Calculated properties

| compound | space group | case | theory | remark | result | experimental value |
|---|---|---|---|---|---|---|
| orthorhombic hafnium(IV) silicate (HfSiO4) | Cmmm, no. 65 | +4.5% [010]/[100] shear strain | PBEsol | - | mean nearest-neighbour distance 1.849 Å; shortest Si nearest-neighbour distance 1.770 Å; d_max from Si to its first coordination shell 1.877 Å | - |
| wurtzite carborundum | - | hexagonal wurtzite as starting point | PBEsol | - | energy relative to the P63mc (form 1) phase 3.10 meV atom⁻¹ | - |
| hexagonal manganese monotelluride | - | antiferromagnetic order between adjacent (0001) planes | PBEsol | - | net magnetization 0.00 μ_B/atom | - |
| trigonal MoWSe4 | P-3m1, no. 164 | - | PBE | - | calculated bandgap 0.89 eV | Mo0.5W0.5Se2 (monolayer, P63/mmc): optical gap 1.57 eV (monolayer, 300 K, photoluminescence) |
| orthorhombic MnCo2Ni | Pmma, no. 51 | - | PET-OMat-S (machine-learned potential) | - | Voigt–Reuss–Hill shear modulus 92.50 GPa; polycrystalline Young's modulus (Hill) 209.5 GPa | - |
| δ-niobium(III) nitride | - | - | LDA | - | Fermi-surface average of vF 9.123 10⁵ m/s; Voigt–Reuss–Hill shear modulus 144.0 GPa; polycrystalline Young's modulus (Hill) 380.2 GPa; C11 755.8 GPa; C12 150.9 GPa; C44 83.13 GPa | shear modulus 165 GPa (Voigt average of elastic constants measured by neutron scattering), Young's modulus 360 GPa (cubic, 298 K), C11 608 GPa (295 K, neutron scattering), C12 134 GPa (295 K, neutron scattering), C44 117 GPa (295 K, neutron scattering) |
| monoclinic SnSiO4 | P21, no. 4 | lattice parameters set to GeSiO4 values | HSE06@PBE | - | calculated direct gap Eg,dir 4.247 eV | - |
| ZnSiBr6 | - | sheet | GLLB-SC | - | calculated bandgap 4.39 eV | - |
| rhombohedral Sc2AlGaO6 | R3, no. 146 | (0001) plane strained biaxially by +3.6% | HSE06 | - | calculated direct gap Eg,dir 5.338 eV | - |
| InAlPSb | Pmm2 | on the lattice of InGaPSb | PET-OMAD-S (machine-learned potential) | - | Voigt–Reuss–Hill shear modulus 25.76 GPa; polycrystalline Young's modulus (Hill) 67.45 GPa; ν_VRH 0.309; longitudinal sound speed in the polycrystalline material 4.518 km/s; polycrystalline shear wave velocity 2.376 km/s; θD from the mean sound velocity 264.4 K | - |
| hexagonal Sc5FeSb3 | P63/mcm, no. 193 | - | PBE | doubtful | average distance from the Fe site to its 6 nearest neighbors 2.629 Å | - |
| rhombohedral CrPt3Si4 | R3, no. 146 | - | PET-OMat-S (machine-learned potential) | - | average volume per atom 13.9 Å³ per atom | - |